Computed values

Within LDA, SrPd2As2 (I4/mmm) is found to have a D(E) averaged from about 0.2 eV below to about 0.2 eV above E_F of 0.394 states/eV per atom.

Neutral Va_S in beta-potassium bismuth sulfide (28-atom cell) was studied in LDA, where its theoretical maximum gap around the Fermi energy equals 1.017 eV and its theoretical ε(lowest unoccupied) − ε(highest occupied) equals 1.017 eV. Experiment gives undoped KBiS2 (R-3m) a band gap of 1.55 eV (powder, diffuse reflectance).

Within rVV10, Sc_Sb in Bi4 Sb2 Te9 (P-1) (1 in 4) is found to have a substitution energy E_sub of -2.5 eV.

the 4H-silver (0001) surface (16.5 Å film) was studied in PBE+rVV10L, where its surface energy σ equals 1.0 J m-2. Experiment gives Ag (Fm-3m) a mean surface energy of 1.14 J/m² (crystal-vapor).

A sheet of antimony sulfide (Pnma) (1 layer) was studied in PBE+D3(BJ), where its theoretical bandgap equals 1.2 eV. When bulk Sb2S3 (orthorhombic layered stibnite, Pnma) is measured, the band gap is 1.73 eV (single crystal, UV-visible absorption).

Neutral Va_O (site 4 of 4) in Cd1 O8 W2 Zn1 (P2) (24-atom cell) was studied in LDA, where its theoretical maximum gap around the Fermi energy equals 1.629 eV and its theoretical ε(lowest unoccupied) − ε(highest occupied) equals 1.629 eV.

Within PW91, As1 Ga1 In1 Sb1 (P3m1) is found to have a theoretical bandgap of 0.0 eV.

Within GGA-PBEsol, Co substituting for Cu in Al2MnCu (P4/mmm) (1 in 8) is found to have a unit-cell edge length a of 2.793 Å, a unit-cell parameter c of 6.475 Å, a mean dopant–neighbour distance over the 12 closest atoms of 2.605 Å and an atomic volume change ΔΩ/Ω_0 of -0.875 %.

A neutral W vacancy in a sheet of WS2 (under +1.2% of biaxial strain in its plane, 36-atom cell) was studied in HSEsol, where its theoretical ε(lowest unoccupied) − ε(highest occupied) equals 0.748 eV.

The (0001) surface of Mn3Sn (P63/mmc) (4.3 Å film) was studied in GGA-PBE (remark: doubtful), where its D(E) averaged from about 0.2 eV below to about 0.2 eV above E_F equals 1.137 states/eV per atom.

Within PET-MAD-S 1.6 (machine-learned potential), C2 Si1 W1 (P3m1) is found to have an elastic modulus C44 of 55.11 GPa and a Poisson's ratio (Hill) of 0.326.

the titanium orthosilicate (100) surface (Cmmm) (12.6 Å film) was studied in GGA-PBE, where its surface energy σ equals 0.6 J m-2.

Within GGA-PBE, the Ag1 Ir1 Ru2 (110) surface (Pmmm) (6.7 Å film) is found to have a surface energy σ of 1.8 J m-2.

La1 Ru2 Si2 (I4/mmm) was studied in GGA-PBEsol, where its D(E) averaged from about 0.4 eV below to about 0.4 eV above E_F equals 0.483 states/eV per atom.

the Al1 Ir1 (11-20) surface (R-3m) (4.2 Å film) was studied in GGA-PBE (remark: doubtful), where its D(E) averaged from about 0.2 eV below to about 0.2 eV above E_F equals 1.102 states/eV per atom.

Within LDA, Al1 Cu12 Ni1 Ti2 (Fmm2) (remark: doubtful: it includes the strain energy of another functional's geometry) is found to have a ΔH_mix relative to TiCu6Al (Pmm2) and TiCu6Ni (Pmm2) of 0.311 meV/atom.

Within GGA-PBE, Ga1 In3 O6 (R3) is found to have a maximum zone-centre vibrational frequency of the computational cell of 583.9 cm^-1 and a ΔH_mix relative to In2O3 (R-3c) and Ga2O3 (R-3c) of 19.52 meV/atom.

Within vdW-DF-cx, zinc-blende tin carbide is found to have a V/N of 17 Å^3/atom.

Within r²SCAN, the Co1 Ge1 Ni1 Si1 (010) surface (Pmn21) (5.3 Å film) is found to have a work function φ of 4.8 eV.

the Ir1 O4 W1 (010) surface (Cmmm) (6.8 Å film) was studied in GGA-PBE, where its work function φ equals 5.6 eV.

Within rVV10, CdPSe3 (R-3) is found to have a ΔH_f of -0.3 eV per atom.

the Ag2 Ba2 Bi1 P1 (11-20) surface (P-6m2) (4.7 Å film) was studied in GGA-PBEsol, where its ionization potential equals 3.4 eV.

The (100) surface of ZrCuSi2 (P4/nmm) (7.4 Å film) was studied in GGA-PBE (remark: doubtful: it includes the strain energy of another functional's geometry), where its surface energy σ equals 1.9 J m-2.

the Al1 In4 P3 Sb2 (010) surface (R3m) (8.6 Å film) was studied in GGA-PBEsol, where its average nearest-neighbor distance ⟨d_NN⟩ equals 2.533 Å, its z_max − z_min of the slab's atomic positions equals 7.761 Å and its separation of the closest pair of atoms equals 2.322 Å.

Ga4 S3 Se1 (Cm) was studied in PBEsol+D3(BJ), where its electron band mass equals 0.17 m_0.

Within GGA-PBEsol, the chalcopyrite InGaP2 (110) surface (4.0 Å film) is found to have an average nearest-neighbor distance ⟨d_NN⟩ of 2.343 Å, a z_max − z_min of the slab's atomic positions of 2.684 Å and a separation of the closest pair of atoms of 2.286 Å.

Within PBE+D3(BJ), Sb8SeS11 (Pm) is found to have a hole effective mass m_h* harmonically averaged over directions of 1.013 m_0 and a ΔH_mix relative to Sb2Se3 (Pnma) and Sb2S3 (Pnma) of 0.998 meV/atom.

the C1 Ge2 Si2 Sn1 (100) surface (Imm2) (3.6 Å film) was studied in GGA-PBEsol, where its surface energy σ equals 0.7 J m-2.

Within LDA, Co1 Fe2 Ni1 (P4/mmm) (remark: doubtful) is found to have a mean carrier speed at the Fermi energy of 2.276 10⁵ m/s.

Within PET-OMat-S (machine-learned potential), the Ag2 Ce1 Se4 Y1 (100) surface (C2/m) (18.5 Å film) is found to have a surface energy σ of 0.1 J m-2.

Within GGA-PBE, O_N (site 2 of 2) in beta-silicon nitride (P63/m) (12.5% O) is found to have a theoretical maximum gap around the Fermi energy of 3.801 eV and a theoretical ε(lowest unoccupied) − ε(highest occupied) of 0.000 eV. In the lab, undoped Si3N4 (amorphous) shows a band gap of 5.0 eV (stoichiometric).

Within LDA, a sheet of lead selenide (Cmcm) (1 layer) is found to have an ionization potential of 4.6 eV.